monoclinic Mg2LaI7 [C2/m, #12]; r2SCAN+rVV10; net magnetic moment: 0.00 μB per atom
rhombohedral Bi2SeI [R-3m, #166]; r²SCAN; plasmonic quality −ε1/ε2 at 633 nm: 0.00; reflectance at 633 nm: 40 %; transmittance of daylight through a film 10 nm thick: 32 %
tetragonal SiS2; HSE06; theoretical band gap: 4.06 eV
Cs2Li3I5 [C2/m]; r2SCAN+rVV10; formation energy: -1.54 eV per atom
cubic YRb3F6 [Fm-3m, #225]; the Bethe-Salpeter equation (on r2SCAN's bands); total oscillator strength of the first bright exciton: 2.82 per nm³; height of the lowest singlet exciton above the lowest triplet: 153.6 meV; best-polarised oscillator strength of the first bright exciton: 2.8 per nm³; binding energy of the lowest singlet exciton by the Bethe-Salpeter equation: 1.567 eV; height of the first bright exciton above the lowest singlet: 126 meV; separation of the lowest singlet from the first that isn't dark: 126 meV
tetragonal Al2CdO4 [I-4, #82]; r²SCAN; electronic permittivity: 2.98; lowest optical vibration at Γ: 124 cm⁻¹; highest vibration at Γ, with the longitudinal shift: 915 cm⁻¹
rhombohedral SbBr3 [R3, #146]; r2SCAN+D3; mean electron effective mass: 1.07 electron masses
rhombohedral TiLiN3 [R-3m, #166], element: N; r²SCAN; mean screening shift of N 1s: 1.26 eV
monoclinic SnO5Se [C2/c, #15]; r2SCAN+rVV10; density: 4.69 g/cm³; energy above competing phases: 78 meV/atom; cohesive energy: 4.03 eV/atom
MgZn5O6 [P31m]; r²SCAN; formation energy: -1.84 eV per atom
NaSr2IO6 [P21/c]; r²SCAN; formation energy: -1.99 eV per atom
orthorhombic VTiSi4 [F222, #22]; PBEsol; net magnetic moment: 0.00 μB per atom
cubic In2HoLi [Fm-3m, #225]; r²SCAN; volume: 23.2 Å³ per atom
ZnIBr3 [Fddd]; r2SCAN, of the electrons alone, at long wavelengths; birefringence: 0.743; refractive index: 2.050
trigonal Bi2Ge2As2Se3 [P-3m1, #164]; r2SCAN+D4; volume: 26.8 Å³ per atom
tetragonal SnCa [P4/mmm, #123]; r²SCAN; bulk modulus: 44 GPa
orthorhombic AuLiS [Fddd, #70]; r²SCAN; density: 6.85 g/cm³; energy above competing phases: -6 meV/atom; cohesive energy: 3.48 eV/atom
tetragonal In5Cd6 [P4/mmm, #123]; r²SCAN; net magnetic moment: 0.00 μB per atom
rhombohedral SnTlF3 [R3m, #160]; r²SCAN; density: 6.08 g/cm³; energy above competing phases: 62 meV/atom; cohesive energy: 3.77 eV/atom
MgP4 [P21/c]; HSE06; theoretical least direct gap: 1.33 eV
tetragonal Y4S5 [I4/m, #87]; r2SCAN, for the best-conducting or the mean polarisation; energy of the lowest plasmon for the best-conducting or the mean polarisation: 2.01 eV
tetragonal ZnCsP [P4/nmm, #129]; r2SCAN+rVV10; theoretical least direct gap: 0.30 eV
rhombohedral AgK3Cl4 [R3m, #160]; HSE06; theoretical band gap: 4.27 eV
cubic BiSnLi [F-43m, #216]; r²SCAN; density: 7.19 g/cm³; energy above competing phases: 117 meV/atom; cohesive energy: 2.54 eV/atom; states at Fermi level: 0.11 per eV per atom
SmTaO4 [C2/c]; the Hubbard-I limit (on PBEsol, with multiplets scaled to measurement); f ion's valence in the Hubbard-I limit: 3; energy to bring an electron from the filled bands into the f shell, in the Hubbard-I limit: 4.6 eV
rhombohedral Pt3La4 [R-3c, #167], without spin polarization; r²SCAN; formation energy: -1.13 eV per atom
rhombohedral ScRbTe2 [R-3m, #166]; HSE06; theoretical least direct gap: 2.27 eV
orthorhombic La2NBr2F [Ibam, #72]; DD-r2SCANH with spin-orbit coupling; theoretical band gap: 4.52 eV
tetragonal HgLi2Cl4 [I-42m, #121]; r2SCAN+rVV10; hydrostatic piezoelectric coefficient: 0.0 pC/N; largest piezoelectric shear coefficient: 59.4 pC/N; largest coupling of a shear thickness vibration: 25.4 %
half-Heusler CdCuSb; r2SCAN, for the best-conducting or the mean polarisation; energy of the lowest plasmon for the best-conducting or the mean polarisation: 11.89 eV
tetragonal Pd2Mg2Sr [I4/mmm, #139]; r²SCAN; resistivity at 300 K: 6.4 μΩ cm
BaGaGe [P3m1]; PBEsol; density: 5.75 g/cm³; states at Fermi level: 0.49 per eV per atom